| Compound | Space group | Case | Functional | Remark | Volume per atom [Å^3/atom] | experiment |
|---|---|---|---|---|---|---|
| titanium niobium vanadium nitride Ti3Nb2VN6 | Amm2, No. 38 | (001)-plane biaxial strain: +1.5% | PBE | - | 10.0 | - |
| ordered Ba0.5Sr0.5F2 | P4/mmm, No. 123 | (100)-plane biaxial strain: -1% | PET-MAD-S 1.6 (machine-learned potential) | - | 17.7 | - |
| B1 TaC | - | ε_[111] = +0.75%, uniaxial | PBE | - | 11.1 | unstrained TaC (Fm-3m): volume = 11.04 Å³/atom (diffraction) |
| Pb3CdSSe3 | R3m, No. 160 | (0001)-plane biaxial strain: -1% | PBEsol | - | 25.9 | - |
| hexagonal BaTiO3 | P63/mmc | +2% uniaxial strain along [1-100] | r²SCAN | - | 13.4 | unstrained BaTiO3 (P63/mmc): volume = 13.21 Å³/atom (296 K, diffraction) |
| D019 Fe3Sn | P63/mmc, No. 194 | (0001)-layered antiferromagnetic order | PBE | - | 13.8 | Fe3Sn (P63/mmc): volume = 13.98 Å³/atom (diffraction) |
| tetragonal SrTiO3 | - | ε_[001] = +2%, uniaxial | r²SCAN | - | 12.0 | unstrained SrTiO3 (I4/mcm): volume = 11.84 Å³/atom (diffraction) |
| corundum-type In2O3 | R-3c | -1% biaxial strain in the (11-20) plane | PET-OMat-S+D3(BJ) (machine-learned potential) | - | 12.9 | unstrained In2O3 (R-3c): volume = 12.61 Å³/atom (diffraction) |
| Ba3Ti2SnO9 | Pmm2 | +3% uniaxial strain along [010] | rigid-ion Morse (force field) | doubtful | 13.4 | - |
| BaSrTi2O6 | Fm-3m | at 20 GPa | r²SCAN | - | 11.3 | - |
| ordered MnSe0.5Te0.5 | P2/m, No. 10 | ε_[001] = +3%, uniaxial | PET-OMat-S (machine-learned potential) | - | 22.7 | - |
| strontium calcium titanium oxide SrCaTi2O6 | I-42m, No. 121 | ε_[110] = -0.5%, uniaxial | CHGNet 0.3.0 (machine-learned potential) | - | 11.9 | - |
| Ti3SiO8 | C2/m, No. 12 | (001)-plane biaxial strain: +0.8% | GFN1-xTB (tight binding) | - | 9.0 | - |
| W7Mo | P-4m2 | -3% uniaxial strain along [110] | PBEsol | - | 15.8 | - |
| face-centered cubic Pt | - | - | r²SCAN | - | 15.3 | volume = 15.08 Å³/atom (diffraction) |
| NbMo2VS8 | P-6m2 | - | PBE+D3(BJ) | - | 17.4 | - |